OsSb2 [Pnnm], on the r2SCAN structure / CAM-B3LYP / calculated energy gap: 3.20 eV [experimental value: band gap = 0.2 eV]
K3SbS4 [Cmc21] / PBE0 / calculated energy gap: 4.16 eV
inverse spinel magnesium thioindate [Imma, orthorhombic] / GGA-PBEsol / calculated energy gap: 0.99 eV
CsCl-type caesium iodide, lattice parameters and atomic positions from r2SCAN+rVV10 / CAM-B3LYP / calculated energy gap: 7.74 eV [experimental value: band gap = 6.2 eV]
magnesium tetraboride (MgB$_{4}$) [Pnma, orthorhombic] / optB88-vdW / calculated energy gap: 0.36 eV
half-Heusler TiNiSb / B3LYP / calculated energy gap: 0.00 eV
Tl2CeP2S7 [P21/c] / r2SCAN+rVV10, corrected for spin-orbit coupling / calculated energy gap: 0.88 eV
Cs2Hg6S7 [P42nm], on the r2SCAN+rVV10 structure / DD-r2SCANH with spin-orbit coupling / calculated energy gap: 1.79 eV [experimental value: band gap = 1.64 eV (direct)]
chalcopyrite silver indium ditelluride / rev-vdW-DF2 / calculated energy gap: 0.00 eV [experimental value: band gap = 0.96 eV (chalcopyrite)]
beta-GaS [P63/mmc], on the r2SCAN+rVV10 structure / LC-ωPBE / calculated energy gap: 6.88 eV [experimental value: band gap = 2.5 eV]
fluorite-type SrCl2 [Fm-3m] / r2SCAN0 / calculated energy gap: 7.66 eV [experimental value: band gap = 7.5 eV (Cl K and L2)]
Cs5P5Se12 [P-4] / r²SCAN / calculated energy gap: 1.80 eV [experimental value: optical gap = 2.17 eV (approximate absorption edge)]
CsCl-type caesium bromide, lattice parameters and atomic positions from r2SCAN+rVV10 / G0W0@r2SCAN / calculated energy gap: 7.42 eV [experimental value: band gap = 7.3 eV]
corrosive sublimate (HgCl$_{2}$) [Pnma, orthorhombic] / GGA-PBE (remark: it relaxed far from the starting structure) / calculated energy gap: 3.03 eV [experimental value: band gap = 4.4 eV]
Hg3Se2Br2 [C2/m] / HSE06, corrected for spin-orbit coupling / calculated energy gap: 2.48 eV [experimental value: band gap = 2.22 eV (direct)]
red bronze KMo$_{3}$O$_{9}$, at the r2SCAN geometry / G0W0@r2SCAN, plus r2SCAN's shift by spin-orbit coupling / calculated energy gap: 1.38 eV